Computed values

[r2SCAN meta-GGA] LaTa2Ru2 (I4/mmm): bulk modulus = 143 GPa
[r2SCAN meta-GGA] GdFe2Ge2 (I4/mmm): bulk modulus = 112 GPa
[r2SCAN meta-GGA] Sr2RhO3 (Immm): bulk modulus = 116 GPa
[r2SCAN meta-GGA] Ga₂NiLu (Cmcm, no. 63): bulk modulus = 112 GPa
[r2SCAN meta-GGA] RhNi₅Se₈ (F-43m, no. 216): bulk modulus = 97 GPa
[r2SCAN meta-GGA] Sr7Pd4O15 (Pc): bulk modulus = 108 GPa
[r2SCAN meta-GGA] Rh₄Ni₂Sc₂B (I4/mmm, no. 139): bulk modulus = 198 GPa
[r2SCAN meta-GGA] In₂NiY₆ (P-62m, no. 189): bulk modulus = 57 GPa
[r2SCAN meta-GGA] SnCa₂O₄ (Imma, no. 74): bulk modulus = 115 GPa; vs experimental value: SnCa2O4 (orthorhombic Pb2PtO4-type, Pbam): bulk modulus = 125 GPa (300 K, high-pressure synchrotron powder XRD)
[r2SCAN meta-GGA] Ga₂Zn₁₅Y₂ (R-3m, no. 166): bulk modulus = 93 GPa
[r²SCAN+U] LaVP₂O₈ (C2, no. 5): bulk modulus = 95 GPa
[r2SCAN meta-GGA] PaCrBa₂S₆ (P2₁/c, no. 14): bulk modulus = 72 GPa